Calculated properties

| Formula | Symmetry | Case | Functional | Remark | Result | experimental value |
|---|---|---|---|---|---|---|
| Ru2GeSi(100) surface | P21 | t_film = 14.3 Å | DFT-PBEsol | - | work function Φ 4.66 eV | - |
| YScInN3 | Pmmm | - | DFT-PBE | - | cell parameter a 3.347 Å; unit cell dimension b 4.738 Å; c 9.945 Å | - |
| CsICl2 (cesium dichloroiodide) | R-3m | (11-20) slab, t_film = 6.0 Å | DFT-PBEsol | doubtful: it includes the strain energy of another functional's geometry | γ_surf 0.05 J/m^2 | - |
| Zn2PBr | R3m | nanosheet, 1-layer slab | PET-OMat-S+D3(BJ) (machine-learned potential) | - | energy of cleavage 0.29 J/m^2 | - |
| graphite (carbon) | P63/mmc | substitutional Li (site 1 of 2), 3.57% Li doping | DFT (LDA) | doubtful: the cell's symmetry or starting geometry may have kept it from a lower structure | net spin magnetization integrated over the cell 3 μB; max. atomic spin moment ms 0.262 μB | - |
| IrRu2NiGe2(001) surface | P-4m2 | t_film = 18.7 Å | DFT-PBE | - | mean nearest-neighbour distance 2.498 Å; film thickness measured between the outermost atomic centers 16.32 Å; shortest nearest-neighbor distance 2.398 Å | - |
| L12 Fe3Pd(111) surface | Pm-3m | t_film = 4.2 Å | DFT-PBEsol | - | electronic DOS in a window of about ±0.2 eV centered on the Fermi energy 1.300 states/eV per atom; electron spin polarization in an energy window around EF -78.38 %; max. atomic spin moment ms 2.695 μB | - |
| C14 YOs2 | P63/mmc | - | MACE-MPA-0 (machine-learned potential) | - | formation energy per atom -0.30 eV per atom | formation enthalpy = -74.4 kJ/mol, or -0.257 eV/atom (powder, direct synthesis calorimetry at 1473 K) |
| α-Sr2VO4(001) surface | I4/mmm | t_film = 12.8 Å | DFT-PBEsol | - | work function Φ 1.94 eV | - |
| BiSbSe3 | R3m | sheet, 1 layer | PBE+D3(BJ) | - | mean nearest-neighbour distance 2.860 Å; thickness d from the bottommost to the topmost atom 6.974 Å; cell parameter a 4.064 Å | - |
| Si2CGe | P-4m2 | - | DFT-r2SCAN | - | electronic DOS in a window of about ±0.4 eV centered on the Fermi energy 0.068 states/eV per atom | - |
| monoclinic KO3Cl | - | neutral Cl vacancy, simulation box of 40 atoms | HSE06+D3(BJ) | doubtful | calculated largest energy gap near the Fermi level 3.521 eV | undoped KO3Cl (P21/m): band gap = 8.0 eV (reflection and photoemission yield spectra) |
| 1T-hafnium disulfide | - | - | DFT (LDA) | - | V/N 20.6 Å³ per atom | - |
| Hg2ZnTe3 | Imm2 | (010) surface, 6.9 Å film | PBEsol+D3 | - | electron affinity 3.65 eV | - |
| HfTiO4 (hafnium titanate) | P21/m | (010) slab, t_film = 7.3 Å | DFT-PBEsol | - | electron affinity 3.97 eV | - |
| HgCdS2 | Cm | neutral Hg vacancy (site 2 of 3), simulation box of 36 atoms | B3LYP | - | calculated largest energy gap near the Fermi level 0.886 eV; calculated energy gap between occupied and unoccupied states 0.618 eV; max. atomic spin moment ms 0.140 μB | - |
| ScRuGe(10-10) surface | P-62m | t_film = 17.8 Å | PET-OMAD-S (machine-learned potential) | - | γ_surf 2.10 J/m^2 | - |
| beta-GaS | P63/mmc | sheet, 2 layers | DFT-PBE | - | IP 5.96 eV | GaS (P63/mmc): ionisation energy = 6.5 eV |
| BaYbPBr | R3m | - | DFT-r2SCAN | doubtful: it includes the strain energy of another functional's geometry | formation energy per atom -1.86 eV per atom | - |
| hexagonal NiSe | P63/mmc | (10-10) surface, 12.7 Å film | DFT (LDA) | - | electronic DOS in a window of about ±0.2 eV centered on the Fermi energy 0.730 states/eV per atom | - |
| 2H-MoSSe | P63mc | Br atom occupying a S lattice site, 1 in every 8 substituted | r²SCAN+D3(BJ) | doubtful: the moment doesn't fit the electron count, so bands are partly filled on this k-mesh | net spin magnetization integrated over the cell 0.621 μB; max. atomic spin moment ms 0.184 μB | - |
| SnGe3(11-20) surface | R3m | H-passivated thin film, t = 6.4 Å | DFT-PBE | - | electron affinity 3.75 eV | - |
| Li2ZnGeO4 (lithium zinc germanate) | C2/m | (010) slab, t_film = 4.4 Å | PBE+D3 | - | electron affinity 3.64 eV | - |
| TaWSe4 | P-6m2 | P atom occupying a Se lattice site (next to 3 W), 1 in every 16 substituted | vdW-DF2 | doubtful: it includes the strain energy of another functional's geometry | substitution energy 0.98 eV | - |
| Ta3Nb3As2P4 | Cm | - | MACE-MPA-0 (machine-learned potential) | - | speed of sound (shear waves, polycrystal) 3.538 km/s; ΘD (elastic) 463.2 K | - |
| GeSiO4(010) surface | Cmmm | t_film = 15.3 Å | PBE+D3(BJ) | - | electron affinity 5.33 eV | - |
| Cd3S2Se(11-20) surface | P3m1 | t_film = 4.3 Å | DFT-PBE | - | electron affinity 3.90 eV | - |
| ZrSnO4(001) surface | I41/amd | t_film = 3.4 Å | DFT-PBE | - | electron affinity 5.51 eV | - |
| TiOCl | Pmmn | - | DFT-r2SCAN | - | electronic DOS in a window of about ±0.2 eV centered on the Fermi energy 0.519 states/eV per atom | - |
| Zr2S2TeSe | - | nanosheet | DFT-r2SCAN | - | IP 5.59 eV | - |
| CsCl-type LaZn(110) surface | - | t_film = 13.3 Å | PBE+D4 | - | calculated bandgap energy 0.00 eV | bulk LaZn (B2, Pm-3m): band gap = 0 eV (a metal, no gap) |
| Pt3Au(111) surface | Pm-3m | t_film = 6.9 Å | DFT-PBE | - | γ_surf 1.27 J/m^2 | - |